Calculated properties

crystal, symmetry, system, theory, remark, atomic volume [A^3/atom], experimental value
Pb3HgSn2S6 (lead mercury tin sulfide), "C2/m, #12", -, SevenNet-l3i5 (machine-learned potential), -, 27.5, -
AuGeAs, R3m, -, MS2, -, 23.7, -
Ca-Mg-Cu compound Ca3MgCu2, "P4/mmm, #123", -, hybrid DFT (HSE06), -, 26.3, -
La-Cu-Zn compound LaCu2Zn2, "Fmmm, #69", -, DFT-PBEsol, -, 17.6, -
CaMgSi (calcium magnesium silicide), "P4/nmm, #129", -, DFT (r2SCAN), -, 23.3, "CaMgSi (Pnma): volume = 22.68 Å³/atom (100 K, diffraction)"
Pt-Pd-Cu compound PtPd6Cu, "Fm-3m, #225", -, GAM, -, 15.6, -
α-WP2, -, -, hybrid DFT (HSE06), -, 14.4, volume = 14.60 Å³/atom (diffraction)
ordered Mg0.6Zn0.4Te, "I-4m2, #119", "ε_[001] = +0.75%, uniaxial", DFT (r2SCAN), -, 31.7, -
rhombohedral LaGaO3, R-3c, +1.2% uniaxial strain along [1-100], DFT-PBEsol, -, 11.7, unstrained LaGaO3 (R-3c): volume = 11.91 Å³/atom (diffraction)
SbInF6, "R-3, #148", -, PET-MAD-S 1.6+D3(BJ) (machine-learned potential), -, 15.3, -
TiSi (titanium silicide), "P4/mmm, #123", -, OFR2, -, 14.2, -
Ni-Pt-Al compound Ni3PtAl4, "Pmmm, #47", -, hybrid DFT (HSE06), -, 12.5, -
ScHfIrAg, F-43m, -, MACE-MPA-0 (machine-learned potential), -, 18.4, -
RbK4AuSb2 (rubidium potassium gold antimonide), "R-3m, #166", -, DFT-PBEsol, -, 36.4, -
In5AlAs3Sb3, P3m1, -, DFT-PBEsol, -, 30.4, -
Fe-Pt-Ni compound FePt2Ni, "C2/m, #12", -, DFT-PBEsol, -, 13.2, -
Nb-Ni compound NbNi3, "Pmmn, #59", +0.8% isotropic strain within the (010) plane, PET-OMat-S (machine-learned potential), -, 12.5, unstrained NbNi3 (Pmmn): volume = 12.32 Å³/atom (diffraction)
Ta-Ti-W-Mo compound TaTi2W2Mo, "Amm2, #38", -, hybrid DFT (HSE06), -, 16.3, -
tetragonal Heusler FeRh2Sn, -, -, hybrid DFT (HSE06), not the ground state, 15.0, -
BaSb2Al2O7, "R32, #155", "ε_[11-20] = +2.4%, uniaxial", PET-OMat-S (machine-learned potential), -, 18.1, -
Hf3NbPd8, Immm, -, DFT-PBEsol, -, 16.3, -
Ti-Cu-Al compound Ti2CuAl9, "P-3m1, #164", -, DFT (r2SCAN), -, 15.3, -
Ru-Cu-Zn compound Ru2CuZn, "P4mm, #99", -, DFT (LDA), -, 12.5, -
MgGa2S2Te2, "C2, #5", -, BEEF-vdW, -, 28.2, -